First-principles data

r2SCAN+U predicts that MgNiGa2Cr2O8 in C2 has a net magnetic moment μ of 0.00 μB per atom.

r²SCAN gives the (110) surface of B2 PdCu in Pm-3m (remark: on (110), next to Cu and Pd) an E$_{FS}$(H$_2$O dissociation, adjacent fragments, r²SCAN) of -0.19 eV.

r²SCAN predicts that Ti$_6$N$_5$ in #12 has a net magnetic moment μ of 0.00 μB per atom.

r²SCAN gives Rb2LiGaF6 in R-3m a shear modulus G of 26 GPa and a Young's modulus of elasticity of 67 GPa.

Measurements on Sb2Se2S (alloy, Pnma) find a band gap of 1.25 eV (nanostructure, optical absorption). DD-r2SCANH with spin-orbit coupling gives Sb$_2$Se$_2$S in #62 a calculated energy band gap of 1.50 eV.

r2SCAN+rVV10 predicts that ReSb$_7$Te$_{16}$F$_{48}$ in #1 has a formation enthalpy of -1.99 eV atom⁻¹.

r²SCAN gives Zr$_2$FeGe$_2$ in #12 a shear modulus G of 80 GPa and a Young's modulus of elasticity of 200 GPa.

the study of a defect (r2SCAN+rVV10, against HSE06's band edges, with one trapped carrier's self-interaction removed) gives Au at the Cd position in CdZn$_2$Se$_3$ in #9 a defect formation energy (DFE) with E$_F$ at the center of the band gap, under defect-favoring growth conditions of 0.90 eV and a ΔH$_f$ of the defect at E$_F$ = E$_{VBM}$ + E$_g$/2 on its energetically preferred site, in its most favorable growth limit of 0.90 eV.

r2SCAN+rVV10 predicts that Y$_5$SnTe$_5$ in #12 has a B$_0$ of 52 GPa.

HSE06+D3 predicts that KNbSBr$_4$ in #5 has a formation enthalpy of -1.21 eV atom⁻¹.

r²SCAN predicts that Fe$_5$Sn in #164 has a mean atomic volume of 13.1 A^3/atom.

the study of adsorption in HSE06 (starting from r2SCAN's structures) predicts that the (013) surface of TaAl2 in Pnma has a ΔE_H* (HSE06) of -0.817 eV.

HSE06 gives Cu8Ga7WO16 in P1 a calculated energy band gap of 0.00 eV.

r²SCAN predicts that YMg$_2$Ga$_4$(010) surface in #71 (remark: on (010), next to Ga and Mg) has an E$_a$(H$_2$(g) dissociative adsorption, r2SCAN) of 0.969 eV and a H$_2$ dissociation TS energy (r2SCAN) of 0.97 eV.

r2SCAN+U, Reuss's bound at 300 K gives YMoO$_3$ in #62 a Reuss-averaged bulk modulus at 300 K from r2SCAN with a Hubbard U correction of 174.6 GPa.

r²SCAN gives CaZrNi2Si2 in P-3m1 an average vacancy-set energy of 1.93 eV.